| formula | space group | system | functional | remark | result | measured |
|---|---|---|---|---|---|---|
| TlRbLi2TeSe | Pm, No. 6 | +1.5% equibiaxial strain in (001) | PBEsol | doubtful | hole effective mass mh* harmonically averaged over directions 0.496 m_e | - |
| MnReIr8 | P4/m, No. 83 | magnetic ordering: 120° spiral | PBEsol | - | average distance from each atom to its closest neighbor 2.674 Å | - |
| Nb2CoCu | I4/mmm, No. 139 | -3% strain applied along the [110] axis | SG4 | - | N(E) within ~0.2 eV of EF 0.863 states/eV per atom | - |
| Mn2Fe3In4 | P-3m1, No. 164 | at 12 GPa | rVV10 | - | N(E) within ~0.2 eV of EF 0.632 states/eV per atom; degree of spin polarisation around EF -17.45 %; maximum site-projected spin moment 2.955 Bohr magnetons | - |
| BaAl2ZrO6 | P21/c, No. 14 | +2.4% (001) biaxial strain, out-of-plane dimension fixed | MACE-MPA-0 (machine-learned potential) | - | strain energy Es 12.65 meV atom⁻¹; mean in-plane stress σ∥ (positive = tensile) 5.681 GPa | - |
| SmMn2Sn2 | I4/mmm, No. 139 | - | SevenNet-0 (machine-learned potential) | not the ground state | ΔHf -0.18 eV/atom | - |
| K2RuCl6 (dipotassium hexachlororuthenate) | P-3m1, No. 164 | - | PBEsol | - | mean atomic volume 25.2 A^3/atom | - |
| Cs2AuIrCl6 | Fm-3m, No. 225 | - | r2SCAN | - | ΔHf -1.21 eV/atom | - |
| Mo2Sn2C | P63/mmc | - | BEEF-vdW | - | ΔHf 0.08 eV/atom | - |
| HfCoIn5 | P4/mmm, No. 123 | - | PBEsol | - | mean atomic volume 20.3 A^3/atom | - |
| AuIn2SnBi | P3m1 | - | HSE12s | - | calculated bandgap 0.00 eV | - |
| MoNi9As2 | P4/mmm, No. 123 | - | PBEsol | - | mean atomic volume 11.3 A^3/atom | - |
| TiNi2Si6 | Immm, No. 71 | - | MACE-MPA-0 (machine-learned potential) | - | ΔHf -0.28 eV/atom | - |
| Ba2Ta3O8 | C2/m, No. 12 | in the Ba2Ru3O8 lattice | optB88-vdW | - | N(E) within ~0.4 eV of EF 0.333 states/eV per atom | - |
| Sn2Ta2Se7Te | Pm | - | TM | - | N(E) within ~0.4 eV of EF 0.396 states/eV per atom | - |
| In7GaSe4S4 | P3m1, No. 156 | -0.75% strain applied along the [0001] axis | HSE06+D3 | - | calculated bandgap 1.41 eV | - |
| Ni2Si (dinickel silicide) | P63/mmc, No. 194 | in the Pd2Si lattice | r2SCAN | - | net spin moment 0.05 Bohr magnetons per atom | - |
| Sr2Zr3O8 | C2/m, No. 12 | at 12 GPa | r2SCAN+D3(BJ)-ATM | - | me* 1.21 m_e | - |
| Fe3Ga | Immm, No. 71 | - | PBEsol+DMFT | - | max. long-lived d moment (PM state) 1.654 Bohr magnetons; largest instantaneous d-shell moment m_inst 2.270 Bohr magnetons | - |
| RhCuAl2 | P4/mmm, No. 123 | - | HSE06 | - | ΔHf -0.79 eV/atom | - |
| TiReS4 | P-3m1, No. 164 | - | r2SCAN+rVV10 | doubtful: it includes the strain energy of another functional's geometry | ΔHf -0.91 eV/atom | - |
| Ca2Cu2Cr2TeS5 | Pm, No. 6 | - | PBEsol+DMFT | - | max. long-lived d moment (PM state) 3.200 Bohr magnetons; largest instantaneous d-shell moment m_inst 3.397 Bohr magnetons | - |
| Al5P2AsSb2 | Imm2, No. 44 | at 1.5 GPa | TASK | - | hole effective mass mh* harmonically averaged over directions 0.300 m_e | - |
| Mo3Te4 | R-3, No. 148 | +0.8% equibiaxial strain in (11-20) | PET-MAD-S 1.6 (machine-learned potential) | - | mean atomic volume 26.6 A^3/atom | unstrained Mo3Te4 (R-3): volume 24.94 Å³/atom (293 K, diffraction) |